{"compound": "La", "space_group": "Im-3m, cubic", "system": "at p = 1 GPa", "method": "LDA", "density of states within about 0.2 eV of the Fermi level [states/eV per atom]": 2.691, "mean Fermi velocity [10⁵ m/s]": 3.343}
{"compound": "cristobalite-type BAsO4", "space_group": "I-4, tetragonal", "method": "PET-OMat-S (machine-learned potential)", "volume [Å³ per atom]": 12.0, "observed": "volume 11.26 Å³/atom (diffraction)"}
{"compound": "CuAu-ordered Ga2SbAs", "method": "B3LYP", "calculated band gap [eV]": 0.90, "observed": "GaAs0.5Sb0.5 (alloy, F-43m): band gap 0.81 eV"}
{"compound": "NaDyS2", "space_group": "R-3m, rhombohedral", "method": "LDA", "density of states within about 0.2 eV of the Fermi level [states/eV per atom]": 3.653, "mean Fermi velocity [10⁵ m/s]": 0.178, "spin polarisation near the Fermi level [%]": -100, "largest spin moment on one atom [μB]": 4.809}